Within r2SCAN, tetragonal NaCuC2 (P4/mmm, #123) is found to have an average volume per atom of 17.0 Å3/atom.

rhombohedral Cd2Sc2O5 (R3m, #160) was studied in LDA, where its average electron effective mass equals 0.31 m0.

Within HSE06, tetragonal SrMgAg5 (I-4m2, #119) is found to have a mean density of states in a window of roughly ±0.2 eV centred on EF of 0.362 states/eV per atom.

cubic Ba2CrNbO6 (Fm-3m, #225) was studied in MACE-MPA-0 (machine-learned potential) (remark: not the ground state), where its bulk modulus B0 equals 150 GPa.

Within r2SCAN+rVV10, monoclinic CoBa2I6 (C2/m, #12) is found to have a mean bond length between the Ba site and its 6 nearest neighbours of 3.508 Å.

Cu2GaAlSeS3 (P1) was studied in r2SCAN+D3(BJ) (remark: doubtful: it includes the strain energy of another functional's geometry), where its alloy formation enthalpy from the I-4 parent compounds Cu2GaAlSe4 and Cu2GaAlS4 equals 4.619 meV per atom.

Within HSEsol, orthorhombic Y2AuAg (Amm2, #38) is found to have a mean density of states in a window of roughly ±0.2 eV centred on EF of 0.615 states/eV per atom and a mean Fermi speed of 4.095 10⁵ m/s.

Within BEEF-vdW, Pb2SnSe3 (Immm) (on the lattice of Pb2SnS3) is found to have a computed electronic band gap of 0.00 eV. Measurements on Pb2SnSe3 (alloy, Fm-3m) find a band gap of 0.1 eV (film, doped, 2 K, infrared Landau-level magneto-spectroscopy).

cubic Cu5Ag (F-43m, #216) was studied in WC, where its heat of formation equals 0.13 eV per atom.

monoclinic TiSnS2Te2 (C2, #5) was studied in PBEsol, where its lowest optical phonon frequency at Γ (imaginary shown as negative) equals 20.10 1/cm.

K2NaH2F (Cm) (+1.2% biaxial strain in the (001) plane) was studied in PET-MAD-S 1.6 (machine-learned potential), where its energy difference ΔE with respect to the unstrained lattice equals 0.763 meV per atom and its direction-averaged in-plane stress σip (positive for tension) equals 0.541 GPa.

Within optB86b-vdW, K2AuBr2Cl2 (Cmmm) (-0.5% biaxial strain in the (001) plane) is found to have an average volume per atom of 30.2 Å3/atom.

Within GLLB-SC, trigonal Pb2CdS3 (P-3m1, #164) is found to have a computed electronic band gap of 1.53 eV.

Within PBEsol, hexagonal ZnWN2 (P63mc, #186) (remark: without LO-TO splitting) is found to have a highest Γ-point phonon frequency of 855 1/cm.

Within r2SCAN, In2Te5 (I4/m) (remark: doubtful: two programs disagree under PBEsol) is found to have a directionally averaged lattice thermal conductivity κL at 300 K of 2.210 W/(m K), an in-plane (⊥ c) lattice thermal conductivity at 300 K of 1.881 W/(m K), a lattice thermal conductivity κL along c at 300 K of 2.870 W/(m K) and an average lattice thermal conductivity of the isotopically pure crystal at 300 K of 2.233 W/(m K). Measurements on In2Te5 (C2/c) find a thermal conductivity of 0.916 W/(m K) (in the basal plane, 300 K, less the electrons' part, PPMS two-probe thermal transport) and a thermal conductivity of 0.411 W/(m K) (along c, 300 K, less the electrons' part, PPMS two-probe thermal transport).

orthorhombic Rb2PN5 (Fmmm, #69) was studied in HSE06 (remark: doubtful: it includes the strain energy of another functional's geometry), where its alloy formation enthalpy from the I4/mcm parent compounds RbN3 and RbP3 equals 115.8 meV per atom.

YAuTe2 (R-3m) was studied in EV93, where its average electron effective mass equals 0.29 m0.

Within LDA, rhombohedral LiYOSe (R3m, #160) (remark: doubtful) is found to have a hole effective mass (harmonic mean over directions) of 0.523 m0.

Within PET-MAD-S 1.6 (machine-learned potential), monoclinic CsCdAs (C2/m, #12) (remark: doubtful: it relaxed to a cell whose proportions differ from the given one's by over 8%; without LO-TO splitting) is found to have a highest Γ-point phonon frequency of 217 1/cm.

orthorhombic NbNi2 (Immm, #71) (biaxially strained by +3.6% in the (001) plane) was studied in r2SCAN, where its maximum distance from Ni to its first-shell neighbors equals 2.905 Å and its (001) out-of-plane strain equals -2.622 %.

tetragonal GeSi2 (I41/amd, #141) was studied in PET-MAD-S 1.6 (machine-learned potential), where its directionally averaged lattice thermal conductivity κL at 300 K equals 66.12 W/(m K), its in-plane (⊥ c) lattice thermal conductivity at 300 K equals 76.96 W/(m K), its lattice thermal conductivity κL along c at 300 K equals 44.44 W/(m K) and its average lattice thermal conductivity of the isotopically pure crystal at 300 K equals 77.24 W/(m K).

Within GW (G₀W₀@r2SCAN), tetragonal InGa2AlSb4 (P-42m, #111) (biaxially strained by +1% in the (001) plane) is found to have a computed Eg (direct) of 0.693 eV.

Tl2ZrBr5I (I4mm) was studied in r2SCAN+rVV10, where its computed Eg (direct) equals 2.698 eV.

triclinic GaPOTeSe2 (P1, #1) was studied in TM, where its average volume per atom equals 24.7 Å3/atom.